orthorhombic CaZrS₃ [Pnma, #62], (010) facet, 5.5 Å film | r2SCAN+D3(BJ) | ionization potential: 6.34 eV
Al4P3As [R3m], Te substituting for P (site 4 of 6), 5.56% Te | PBE+D3 (remark: doubtful: the moment doesn't fit the electron count, so bands are partly filled on this k-mesh) | computed widest gap near the Fermi level: 1.349 eV | computed gap between filled and empty levels: 0.000 eV
cubic Co [Fm3̄m, #225], (111) facet, 14.2 Å film | RPBE | surface energy: 1.90 J/m2 [experiment: Co (Fm-3m): mean surface energy 1.95 J/m² (solid-vapour, near melting point)]
orthorhombic ordered Ga₀.₇₅Al₀.₂₅Sb [Pmm2, #25], neutral missing gallium atom (VGa) (site 1 of 2), 32-atom cell, from the pure elements | PET-OMat-S+D3(BJ) (machine-learned potential) | formation energy: 1.90 eV
trigonal Si₈Ge₃C₃Sn₂ [P3m1, #156] | r²SCAN | density of states within about 0.4 eV of the Fermi level: 0.163 states/eV per atom
monoclinic MnNiCl₂Br₂ [C2/m, #12] | LDA | largest spin moment on one atom: 4.476 μB
monoclinic Tl₂Ti₂AsPSe₁₀ [Cm, #8] | PBE | volume: 30.6 Å³/atom
tetragonal ordered W₀.₅Mo₀.₅O₃ [P4mm, #99] | PBE | lattice constant a: 5.314 Å | lattice constant c: 4.082 Å
MnPS₃, neutral antisite phosphorus on the manganese sublattice (PMn) in a sheet, 30-atom cell | PBE (remark: not the ground state) | net spin moment of the cell: 24 μB | largest spin moment on one atom: 4.118 μB
orthorhombic ordered Sn₀.₅Si₀.₅O₂ [C222₁, #20] | PBEsol | bulk modulus: 9 GPa
MgZnGe2O6 [R3], Au substituting for Zn, 1 in 4 | WC | net spin moment of the cell: 1 μB | largest spin moment on one atom: 0.477 μB
Pb5Se3Te2 [C2/m], (110) surface, 8.3 Å film | rSCAN | electron affinity: 3.72 eV
tetragonal CoAgAl₂ [P4/mmm, #123] | PBEsol | volume: 13.6 Å³/atom
ReWS4 [Pm], sheet, 1 layer | LDA (remark: doubtful: it includes the strain energy of another functional's geometry) | formation energy: -0.70 eV/atom
InGaPAs [R3m], (11-20) surface, 6.2 Å film | PBE | ionization potential: 5.12 eV
rhombohedral Au₃NbSe₃S [R3m, #160] | PBE (remark: doubtful) | static dielectric constant: 8.8
tetragonal Mn₂CoPtNi₁₂ [I4/mmm, #139] | PBE | density of states within about 0.4 eV of the Fermi level: 1.273 states/eV per atom | spin polarisation near the Fermi level: -43.14 % | largest spin moment on one atom: 3.370 μB | energy of mixing from MnCoNi6 and MnPtNi6 in the P4/mmm structure: 3.773 meV/atom
WSi₂, (001)-oriented slab, about 12 Å thick, with As for the outermost Si | RPBE | work function: 4.68 eV
monoclinic CdP₄ [P2₁/c, #14], (010) facet, 10.2 Å film | PET-OMat-S+D3(BJ) (machine-learned potential) (remark: doubtful: the cells may differ in a second way, such as a distortion that only some of them made, so their differences needn't come from the stated change) | surface energy: 0.97 J/m2
WSe₂, ultrathin sheet | WC | ionization potential: 5.30 eV
WSTe [P3m1], P substituting for Te (site 1 of 4), 1 in 12 | PBE (remark: doubtful) | density of states within about 0.4 eV of the Fermi level: 0.181 states/eV per atom
orthorhombic BiOBr [Pnma, #62] | r²SCAN | mean electronic relative permittivity: 5.745 | long-wavelength refractive index (mean over directions): 2.397 [experiment: BiOBr (layered BiOBr, P4/nmm): refractive index 2.2 (nanostructure, at 1550 nm, in the basal plane, spectral ellipsometry)]
SnPbSi3CGe4 [Cm], (010) surface, 3.9 Å film | PW91 (remark: doubtful: it includes the strain energy of another functional's geometry) | surface energy: 0.54 J/m2
trigonal NiCu₂Al [P3m1, #156], (112̄0) facet, 5.3 Å film | PBE | work function: 4.26 eV